Simulation summary

crystal  space group  case  experimental value  functional  remark  result
GaCu3N  No. 221  -  -  WC  -  density of electronic states g(E) within roughly 0.2 eV on either side of the Fermi level 0.374 states/eV per atom
Sc2O3  No. 167  at 2 GPa  Sc2O3 (Ia-3) at ambient pressure: static permittivity = 14  PBEsol  -  static dielectric constant κ 20
Al6Ru3Ti  No. 38  -1% biaxial strain in the (010) plane  -  r2SCAN  -  density of electronic states g(E) within roughly 0.2 eV on either side of the Fermi level 0.344 states/eV per atom; ΔE vs. the undeformed cell 3.054 meV per atom; average of the two in-plane principal stresses (tension taken as positive) -3.573 GPa
Hg4Ni  No. 229  at 1.5 GPa  -  r2SCAN  -  density of electronic states g(E) within roughly 0.2 eV on either side of the Fermi level 0.229 states/eV per atom
TaZrCa2O6  No. 123  -  -  r2SCAN+rVV10  -  density of electronic states g(E) within roughly 0.2 eV on either side of the Fermi level 0.193 states/eV per atom
SnHfO4  No. 11  -  -  PBEsol  -  volume 12 Å^3/atom
Al4TeSeS2  Fmm2  -  -  r2SCAN  -  ΔH_f -0.5 eV atom⁻¹
SiGe  No. 51  -3% biaxial strain in the (100) plane, other dimensions held  -  GFN1-xTB (tight binding)  -  ΔE vs. the undeformed cell 25.78 meV per atom; average of the two in-plane principal stresses (tension taken as positive) -6.336 GPa
Sn4GeC3  No. 215  -  -  PET-OMAD-S (machine-learned potential)  -  bulk modulus 99 GPa
WMoO6  Amm2  +2% biaxial strain in the (001) plane, other dimensions held  -  PBEsol  -  lowest zone-center optical phonon frequency (negative if imaginary) -172.8 cm-1
Al2B2N3As  No. 8  -  -  LDA  -  density of electronic states g(E) within roughly 0.2 eV on either side of the Fermi level 0.127 states/eV per atom
RuHfPb2O6  No. 87  -2.4% biaxial strain in the (110) plane  -  CHGNet 0.3.0 (machine-learned potential)  -  volume 13 Å^3/atom
AlLu4LiS8  No. 216  -  -  PBEsol  -  volume 22 Å^3/atom
Pd2Ni2SiGe3  Pm  -3% biaxial strain in the (001) plane  -  PET-OMat-S (machine-learned potential)  -  ΔE vs. the undeformed cell 15.15 meV per atom; average of the two in-plane principal stresses (tension taken as positive) -5.480 GPa
Co4PtSi10  C2/m  -  -  RPBE  doubtful: it includes the strain energy of another functional's geometry  ΔH_f -0.4 eV atom⁻¹
SnCdCu2O4  No. 149  -  -  PBEsol  -  D_calc 6.339 g/cc; average distance from each atom to its closest neighbor 1.907 Å; a 5.750 Å; c 11.59 Å
B2 ErZn  Pm-3m  +1% uniaxial strain along [110]  -  PBE  -  net spin moment 1.2 μ_B/atom
WSnO5  No. 51  -  -  rev-vdW-DF2  -  density of electronic states g(E) within roughly 0.4 eV on either side of the Fermi level 0.166 states/eV per atom
SiC  No. 166  +0.8% uniaxial strain along [11-20]  unstrained SiC (hexagonal, P63mc): band gap = 3.26 eV  HSE06@PBE  -  calculated energy gap 1.3 eV
tetragonal FeTe  -  -  ordered moment = 2 μB (for Fe, approximate, slightly off-stoichiometric)  HSE06  -  maximum local spin moment 2.982 μ_B
Ni4CdCaO8  No. 216  -  -  CHGNet 0.3.0 (machine-learned potential)  -  volume 12 Å^3/atom
Al2In4As3Sb3  No. 5  -  -  r2SCAN  -  ΔH_f -0.3 eV atom⁻¹
Cu3Au-type SnPt3  -  -  -  r2SCAN  -  second-order elastic constant C44 74.57 GPa; Poisson's ratio (Hill) 0.365; v_L (polycrystal) 4.182 km s⁻¹; speed of sound (shear waves, polycrystal) 1.928 km s⁻¹; θ_D from the mean sound velocity 255.0 K
Ti3C2Si MAX phase  -  +1.5% biaxial strain in the (11-20) plane  unstrained Ti3C2Si (P63/mmc): volume = 12.06 Å³/atom (diffraction)  PET-MAD-S 1.6 (machine-learned potential)  -  volume 12 Å^3/atom